First-principles data

With r2SCAN+rVV10, we obtain for Cd14GeSe16 (space group I-42m) a bulk modulus of 42 GPa.
Calculations on Sb2Se3 (space group P21/m) with r2SCAN+rVV10 yield a bulk modulus of 27 GPa. When Sb2Se3 (Pnma) is measured, the bulk modulus is 30 GPa (powder, pressure-volume equation of state).
Calculations on Ca3CdO4 (space group P4/nmm) with r2SCAN+rVV10 yield a bulk modulus of 127 GPa.
Calculations on CuReO4 (space group Cmcm) with r2SCAN+U yield a bulk modulus of 29 GPa. Experimentally, CuReO4 (I41cd) has a bulk modulus of 26 GPa (295 K, synchrotron X-ray diffraction in a diamond anvil cell with helium).
Calculations on TlBa2TaNb2O10 (space group Cmcm) with r2SCAN yield a bulk modulus of 93 GPa.
With r2SCAN+rVV10, we obtain for Ga2S3 (space group Imm2) a bulk modulus of 19 GPa. Experiment gives Ga2S3 (Cc) a bulk modulus of 47 GPa (powder, high-pressure X-ray diffraction).
Calculations on Ba24LaO25 (space group I4/m) with r2SCAN yield a bulk modulus of 76 GPa.
With r2SCAN+rVV10, we obtain for Sr4Bi2ScInO12 (space group P-1) a bulk modulus of 142 GPa.
With r2SCAN, we obtain for Sr3(BO3)As (space group P63/mmc) a bulk modulus of 60 GPa.
With r2SCAN, we obtain for AgCuO2 (space group C2/m) a bulk modulus of 80 GPa. Experiment gives AgCuO2 (C2/m) a bulk modulus of 118.2 GPa (high-pressure X-ray powder diffraction to 36 GPa).
Calculations on MoBO3 (space group R-3c) with r2SCAN+U yield a bulk modulus of 192 GPa.
With r2SCAN, we obtain for γ-Si3N4 a bulk modulus of 322 GPa. Experimentally, Si3N4 (Fd-3m) has a bulk modulus of 290 GPa (γ, spinel, equation of state).